Q: What does PBEsol give for Nb$_{4}$V$_{2}$C$_{3}$ (space group P31m)?
A: The ΔH$_{f}$ is -0.49 eV/atom.

Task: estimate the r2SCAN result for Ti2RuSi2 (space group Immm) (+0.8% biaxial strain in the (001) plane).
Answer: largest Ru–ligand distance in the first coordination shell 2.361 angstrom and (001) out-of-plane strain -0.456 %

Task: estimate the r²SCAN+D3(BJ)-ATM result for ordered AlTeBr$_{0.25}$Cl$_{0.25}$I$_{0.5}$ (space group P1).
Answer: ΔH$_{f}$ -0.89 eV/atom

Q: What does r2SCAN give for Pb3Sn2S2Se3 (space group R3m) (remark: doubtful)?
A: The minimum optical phonon frequency ω$_{min}$ at the Γ point (imaginary modes negative) is -35.82 cm-1.

Task: estimate the r2SCAN result for TiPdGe (space group P-62m) (+2.4% biaxial strain in the (0001) plane).
Answer: cell volume per atom 15.8 Å³ per atom
Experiment gives unstrained TiPdGe (P-62m) a volume of 15.52 Å³/atom (293 K, diffraction).

Q: What does r2SCAN give for BeCdSn2SbAs3 (space group Cm) (-1.2% biaxial strain in the (001) plane)?
A: The E$_{strain}$ is 2.105 meV per atom and the average in-plane normal stress (+ tensile, − compressive) is -1.079 GPa.

Task: estimate the MACE-MPA-0 (machine-learned potential) result for SrTiO$_{3}$ (space group R3c).
Answer: cell volume per atom 12.4 Å³ per atom
Measurements on SrTiO3 (Pm-3m) find a volume of 11.85 Å³/atom (diffraction).

Q: What does r2SCAN give for Ni$_{3}$In$_{2}$Ge (space group P6/mmm) (-1.6% biaxial strain in the (11-20) plane) (remark: without LO-TO splitting)?
A: The highest-frequency Γ mode without LO–TO splitting is 310 cm-1.